Computed values

TiSnS4 [Imma], (110) surface, 10.0 Å film; revTPSS; IP: 6.3 eV
orthorhombic Ag₂BaSiSe₂Te₂(1 1 0) slab [Fmm2], 10.9 Å film; DFT (PBEsol); IP: 4.9 eV
monoclinic Zr₂HfS₃Se₃ [Cm], two-dimensional crystal, 2 layers; TASK (remark: doubtful); IP: 6.2 eV
monoclinic GaIn₄As₄Sb(0 1 0) slab [Cm], 8.6 Å film; r2SCAN+D3(BJ)-ATM; IP: 5.1 eV
SnO2 [P-3m1], sheet, 3 layers; PBEsol+D3; IP: 8.3 eV [observed: SnO2 (rutile, P42/mnm): ionisation energy 8.5 eV]
orthorhombic Ba₃SiO(0 0 1) slab [Pnma], 7.4 Å film; HISS; IP: 1.8 eV
HgTl4S2 [P-1], (100) surface, 3.9 Å film; DFT (PBEsol); IP: 4.4 eV
monoclinic BiSb₂GaSe₆ [Cm], two-dimensional crystal, 3 layers; BEEF-vdW (remark: doubtful); IP: 5.7 eV
ScI₃, two-dimensional crystal; DFT-LDA; IP: 6.5 eV
Cs2NaFeH6 [P-3m1], (11-20) surface, 12.3 Å film; optPBE-vdW; IP: 2.5 eV
Ba3Lu2O6 [I4/mmm], (101) surface, 12.6 Å film; WC; IP: 3.7 eV
SrLa2SnO6 [P21/c], (001) surface, 12.0 Å film; HSE06 hybrid DFT; IP: 5.9 eV
MgCuAs, (11-20) film, about 8 Å thick (on the ordered crystal's own axes); HSE06 hybrid DFT (remark: doubtful: this k-mesh is coarse for a metal); IP: 4.6 eV
orthorhombic AuSrP(0 1 0) slab [Cmc2₁], 11.5 Å film; r2SCAN meta-GGA; IP: 3.9 eV
orthorhombic Y₂CaSe₄(1 1 0) slab [Imma], 8.7 Å film; r2SCAN+rVV10; IP: 5.4 eV
InAuTe₂, neutral tellurium-on-indium antisite (TeIn) in a sheet, 32-atom cell; DFT (PBEsol); IP: 4.8 eV
trigonal Na₂KCsTe₂(10-10) slab [P-3m1], 18.5 Å film; DFT (PBEsol); IP: 4.1 eV
GaF₃, (10-10) surface slab, about 7 Å thick; DFT-LDA; IP: 9.7 eV
orthorhombic AgAuK₂O₄(0 1 0) slab [Amm2], 10.7 Å film; DFT (PBEsol); IP: 4.0 eV
triclinic SnCsSe₃(1 0 0) slab [P-1], 5.9 Å film; r2SCAN meta-GGA; IP: 5.0 eV
BaBePH [P3m1], (11-20) surface, 13.9 Å film; HISS; IP: 4.2 eV
AgCsCl₂, (001) surface slab, about 11 Å thick, with Au for the outermost Ag; r2SCAN meta-GGA; IP: 5.3 eV
KScS2 [R-3m], (11-20) surface, 9.5 Å film; r2SCAN meta-GGA; IP: 4.7 eV
monoclinic AlGa₂ScO₆(0 0 1) slab [C2/c], 7.7 Å film; r2SCAN meta-GGA; IP: 6.7 eV